{"formula": "Mg6SiO8", "sg": "Fm-3m, no. 225", "xc": "r2SCANh", "remark": "without LO-TO splitting", "highest Γ-point phonon frequency [cm⁻¹]": 673}
{"formula": "Ca3Pr2Pb4", "sg": "P21/c, no. 14", "xc": "r2SCAN meta-GGA", "ΔHf [eV atom⁻¹]": -0.76}
{"formula": "CsAlSiO4", "sg": "Pna21", "xc": "HSE06 hybrid DFT", "atomic volume [Å³/atom]": 16.6, "measured": "volume = 16.22 Å³/atom (diffraction)"}
{"formula": "Pr3Rh7Pd2 (11-26)", "sg": "R-3m, no. 166", "xc": "r2SCAN meta-GGA", "workfunction [eV]": 3.80}
{"formula": "Na4Ca2MgGe2N6", "sg": "C2/m, no. 12", "xc": "r2SCAN meta-GGA", "atomic volume [Å³/atom]": 13.4}
{"formula": "Pd4Cu3Al2", "sg": "P-3m1, no. 164", "xc": "r2SCAN meta-GGA", "atomic volume [Å³/atom]": 13.4}
{"formula": "MgZn4Te5", "sg": "I-4, no. 82", "xc": "HSEsol", "calculated smallest valence-to-conduction band separation at the same k-point [eV]": 2.42, "calculated band gap in the presence of spin-orbit coupling [eV]": 2.11, "mass per unit volume [g/cc]": 5.30, "energy relative to competing phases [meV atom⁻¹]": 9}
{"formula": "ternary skutterudite Rh2Ge3S3", "sg": "R-3", "xc": "strained cells' stresses (r2SCAN)", "longitudinal modulus CL as entered in AMSET [GPa]": 224}